DFT results

Pd₆ScSb in No. 123, +1.2% equibiaxial strain in (100) by SevenNet-l3i5 (machine-learned potential) => strain energy 3.492 meV atom⁻¹, direction-averaged in-plane stress σip (positive for tension) 2.805 GPa
CaMoS4 in I41/a by LC-ωPBE => computed Eg (direct) 6.030 eV
1T-platinum(IV) selenide in No. 164, +1.8% [11̄00]/[112̄0] shear strain by HSE06+D3(BJ) => computed energy band gap 0.0 eV; vs expt.: PtSe2 (1T, P-3m1): band gap 0.62 eV (film, bilayer, scanning tunneling spectroscopy)
CdSb₂ in No. 164 by DFT-HSE06 => near-Fermi-level density of states (DOS, window half-width ≈ 0.2 eV) 0.346 states/eV per atom
ordered GaP₀.₄As₀.₂Sb₀.₄ in No. 119, -1% equibiaxial strain in (001) by DFT-PBEsol (remark: doubtful: the gap is so narrow that the bands may be inverted) => mh* (harmonic average over directions) 0.075 mₑ
NbRh in Pmma by HSEsol => cell volume per atom 15 Å^3/atom; vs expt.: NbRh (P4/mmm): volume 15.38 Å³/atom (diffraction)
In₆AuNiPd₄ in No. 139 by r²SCAN+rVV10 => cell volume per atom 17 Å^3/atom
FePtPdCu in F-43m by EAM (force field) => modulus of rigidity (Hill average) 33.40 GPa, Young's modulus (Voigt–Reuss–Hill average) 94.26 GPa, C11 183.9 GPa, C12 173.6 GPa, C44 88.08 GPa, VRH Poisson's ratio 0.411
RuCo3Ni3 in R3m, +2.25% biaxial strain in the (0001) plane by DFT-r2SCAN => cell volume per atom 12 Å^3/atom
Rh₃Cr in No. 221, FM configuration by DFT (LDA) => total magnetic moment per atom 0.3 Bohr magnetons per atom
Ga₅AuCo₄ in No. 123 by LAK (remark: doubtful: it includes the strain energy of another functional's geometry) => formation energy per atom 0.0 eV atom⁻¹
ordered Ge₁.₂₅Si₁.₇₅C in No. 6, uniaxial strain ∥ [001]: +2% by DFT-r2SCAN => longest Ge bond length in the first coordination shell 2.406 Å, mean transverse strain ε_trans -0.496 %
CoGaF₆ in No. 148, pressure: 5 GPa by DFT-PBEsol => total magnetic moment per atom 0.5 Bohr magnetons per atom
ordered PbSr₀.₅Ca₀.₅Te₂ in No. 10 by evGW@r²SCAN => computed energy band gap 2.4 eV
HfBi₂CaO₆ in No. 187 by B3PW91 => computed energy band gap 2.2 eV
Pb3CdSnTe5 in R3m, +0.8% biaxial strain in the (0001) plane by PET-OMAD-S (machine-learned potential) => cell volume per atom 32 Å^3/atom
GaNaCl₃Br in No. 8, uniaxial strain ∥ [010]: -1.2% by DFT-r2SCAN => effective mass of electrons 0.65 mₑ
CoFeBaO₆ in No. 149, pressure: 1.5 GPa by DFT-r2SCAN => modulus of rigidity (Hill average) 43.39 GPa, Young's modulus (Voigt–Reuss–Hill average) 115.8 GPa, C11 209.0 GPa, C12 98.06 GPa, C13 75.57 GPa, C33 153.1 GPa
β-TaNO in P21/c, at 20 GPa by r²SCAN+SOC (remark: doubtful) => mh* (harmonic average over directions) 1.290 mₑ
Sn₂MgSe₃ in No. 15 by DFT-PBEsol => cell volume per atom 25 Å^3/atom
MnP2 in P6/mmm by DFT-PBEsol (remark: not the ground state) => total magnetic moment per atom 0.0 Bohr magnetons per atom
ordered Zr₀.₅Ti₀.₅O₂ in No. 119 by rigid-ion Morse (force field) => cell volume per atom 13 Å^3/atom
Ti₂N₂Te in No. 164 by MACE-MPA-0 (machine-learned potential) => bulk modulus 102 GPa
LiNiLa₂Ge₄ in No. 38 by SevenNet-0 (machine-learned potential) (remark: without LO-TO splitting) => maximum zone-center phonon frequency (no LO-TO splitting) 473 cm-1
GeCO₄ in No. 82 by optPBE-vdW (remark: doubtful) => mh* (harmonic average over directions) 2.997 mₑ
VHf₂S₆ in No. 148, pressure: 1 GPa by r²SCAN+D3(BJ) => spin polarization around the Fermi energy 92.22 %, maximum site-projected spin moment 1.209 Bohr magnetons
B2 RuV in No. 221 by rev-vdW-DF2 => C44 102.8 GPa, VRH Poisson's ratio 0.359, longitudinal wave velocity of the polycrystalline aggregate 6.285 km s⁻¹, polycrystalline transverse sound velocity 2.945 km s⁻¹, elastic Debye temperature θD 416.3 K
ordered TaGa₀.₇₅Al₀.₂₅ in No. 25, uniaxial strain ∥ [001]: +1.5% by DFT-r2SCAN => lattice constant a 3.445 Å, b-axis lattice constant 3.762 Å, cell length c 10.09 Å, ρ 12.19 g/cm3, mean nearest-neighbor separation 2.537 Å, shortest bond length from Ga to its first coordination sphere 2.426 Å
ordered Mg₀.₂₅Hg₀.₇₅S₀.₅Se₀.₅ in No. 42, lattice fixed to that of MgCd₃S₂Se₂ by DFT-HSE06 => computed Eg (direct) 1.035 eV
ZnSnTe₂ in No. 186 by DFT-HSE06 (remark: doubtful: it includes the strain energy of another functional's geometry) => formation energy per atom -0.3 eV atom⁻¹
Zn₄Hg₂SSe₅ in No. 8 by Stillinger-Weber (force field) => bulk modulus 64 GPa
Al₄InN₂As₃ in No. 119 by DFT-r2SCAN => formation energy per atom -0.6 eV atom⁻¹